According to CHGNet 0.3.0 (machine-learned potential), B1 CdTe (+1.6% [001] uniaxial strain) has an atomic volume of 28.9 Å³ per atom. In experiments on unstrained CdTe (F-43m), the volume is 34.01 Å³/atom (diffraction).

At the r2SCAN+D3(BJ) level, Ga$_4$Te$_2$SeS (R3m) shows a m$_e$* of 0.18 m_0.

At the DFT (r2SCAN) level, lithium calcium silver antimonide (Li$_2$CaAg$_2$Sb$_2$) (R$\bar{3}$m) (constrained to the Li$_2$CaAg$_2$As$_2$ lattice) shows an electronic density of states near the Fermi level (within about 0.2 eV) of 0.147 states/eV per atom.

At the hybrid DFT (HSE06) level, lithium aluminum tantalum oxide (LiAl$_2$TaO$_6$) (R$\bar{3}$) shows an atomic volume of 10.1 Å³ per atom.

According to LAK, Ru2Co3Si10 (R-3m) (at 5 GPa) has an electronic density of states near the Fermi level (within about 0.4 eV) of 0.352 states/eV per atom.

According to MACE-MPA-0 (machine-learned potential), the Mg-In compound MgIn$_2$ (I4/mmm) (+4.5% [110] uniaxial strain, lateral dimensions fixed) (remark: without LO-TO splitting) has a highest optical phonon frequency at Γ of 158 cm^-1.

At the DFT (r2SCAN) level, the Li-Ag compound Li$_8$Ag (I4/mmm) shows a lattice parameter along the a axis of 8.790 Å, a c-axis length of 4.249 Å, a theoretical density of 1.653 g/cm3 and an avg. NN distance r$_{NN}$ of 2.813 Å.

According to MACE-MPA-0 (machine-learned potential), the Gd-Pd-Sn compound GdPdSn (P$\bar{6}$2m) has an atomic volume of 22.7 Å³ per atom. In the lab, GdPdSn (Pnma) shows a volume of 22.08 Å³/atom (diffraction).

According to DFT (r2SCAN), MoP2 (C2/m) has an atomic volume of 14.6 Å³ per atom.

According to DFT (LDA), CaB2Se4 (Cccm) (on the lattice of CaB2S4) has a calculated minimum direct energy gap of 1.147 eV.

At the hybrid DFT (HSE06) level, pyrite-type SiN$_2$ ((001) plane strained biaxially by +2.4%) (remark: doubtful) shows a harmonic average of the effective mass of holes over crystal directions of 0.678 m_0.

At the v2-sregTM level, strontium lutetium oxide (Sr$_2$Lu$_2$O$_5$) (P4/mmm) shows a m$_e$* of 0.38 m_0.